TPSS run on lead indium niobate in Amm2 finished: calculated electronic band gap = 2.80 eV
DFT-LDA run on CuCo2Pd in P4mm finished: total magnetic moment per atom = 0.84 Bohr magnetons per atom
DFT-LDA run on IrCu in P4/mmm finished: formation energy from the elements = 0.28 eV per atom
optB88-vdW run on ordered Sn0.125Si0.875 in P-43m finished: calculated electronic band gap = 0.40 eV
rigid-ion Morse (force field) run on pyrite-type tin dioxide in Pa-3 finished: lowest optical-branch frequency at the BZ center (negative for an imaginary mode) = 129.3 cm-1
MACE-MPA-0 (machine-learned potential) run on beta′-ZnAg in Pm-3m finished: cell volume per atom = 16.1 A^3/atom [experimental value: volume = 15.72 Å³/atom (diffraction)]
PBE0 run on ordered ScGa0.5Al0.5O3 in Cm, pressure: 2.5 GPa finished: calculated electronic band gap = 6.24 eV
CHGNet 0.3.0 (machine-learned potential) run on Sr2AlVO6 in Fm-3m (remark: without LO-TO splitting) finished: highest phonon wavenumber at q = 0 (without LO–TO splitting) = 646 cm-1
revPBE run on ordered Sn0.5Si0.5O2 in Cmmm (remark: without LO-TO splitting) finished: highest phonon wavenumber at q = 0 (without LO–TO splitting) = 787 cm-1
DFT-LDA run on W2MoReS8 in Pmm2 finished: electronic DOS in a window of about ±0.4 eV centered on the Fermi energy = 0.253 states/eV per atom
DFT (PBE) run on ordered Ge0.25Si0.75 in R3m, (0001) biaxial strain, ε = +1.5% finished: cell volume per atom = 21.8 A^3/atom
PET-OMat-S (machine-learned potential) run on SnSi11 in P-4m2, (001) biaxial strain, ε = +3% finished: E_strain = 16.19 meV/atom, mean in-plane stress (negative in compression) = 3.838 GPa
DFT (PBE) run on cubic potassium hexafluorosilicate in Fm-3m, (001) biaxial strain, ε = +3% finished: lowest optical-branch frequency at the BZ center (negative for an imaginary mode) = -29.51 cm-1, mean electronic dielectric constant ε∞ = 1.827, n∞ (orientational average) = 1.351, Δn (ne − no) = -0.003 [experimental value: unstrained K2SiF6 (I1_1 type, Fm-3m): refractive index = 1.3391 (at 589 nm)]
PET-OMat-S+D3(BJ) (machine-learned potential) run on KLuS2 in R-3m, +3% biaxial strain in the (10-10) plane finished: E_strain = 13.00 meV/atom, mean in-plane stress (negative in compression) = 2.753 GPa
MS2 run on Ba2SnTiO6 in P4/mmm, pressure: 6 GPa finished: orientationally averaged effective hole mass (harmonic average) = 1.428 m0
DFT (PBEsol) run on PbSiCSn in Pmm2 finished: electronic DOS in a window of about ±0.2 eV centered on the Fermi energy = 0.296 states/eV per atom
PBE+D3(BJ) run on ordered W0.5Mo0.5SSe in P-6m2, (0001) biaxial strain, ε = -3% (remark: without LO-TO splitting) finished: highest phonon wavenumber at q = 0 (without LO–TO splitting) = 438 cm-1
DFT (PBEsol) run on SnCdSe2, atomically thin sheet (remark: doubtful) finished: electron affinity = 4.00 eV
DFT (PBEsol) run on ordered Cd0.75Zn0.25Te0.5Se0.5 in Pm, (001) biaxial strain, ε = -1.5% finished: cell parameter a = 7.013 Å, b lattice parameter = 4.287 Å, cell parameter along the c axis = 7.687 Å, density = 5.861 g/cm^3, mean nearest-neighbour distance = 2.573 Å, distance from selenium to the closest atom in its first coordination shell = 2.432 Å
DFT (PBEsol) run on Pt4GeSi3 in Cm, +2.25% shear strain between [100] and [001] finished: electronic DOS in a window of about ±0.4 eV centered on the Fermi energy = 0.248 states/eV per atom, E_strain = 2.354 meV/atom, tangential stress = 2.184 GPa
r2SCAN meta-GGA run on SrPbTi2O6 in P4/mmm, -0.75% biaxial strain in the (001) plane (remark: doubtful) finished: effective mass of electrons = 0.67 m0
HSE06@PBE run on NaAlAsI in Fmmm, (010) biaxial strain, ε = -1% finished: calculated direct band gap = 2.137 eV
DFT (PBEsol) run on AgAuSn8 in C222 finished: density = 8.355 g/cm^3, mean nearest-neighbour distance = 2.861 Å, cell parameter a = 6.508 Å, b lattice parameter = 11.68 Å, cell parameter along the c axis = 6.561 Å, mean distance d_avg of the 8 nearest atoms from the Ag site = 2.881 Å
DFT (PBEsol) run on ordered PbSi1.5Ge2.5 in I-4m2 finished: formation energy from the elements = 0.19 eV per atom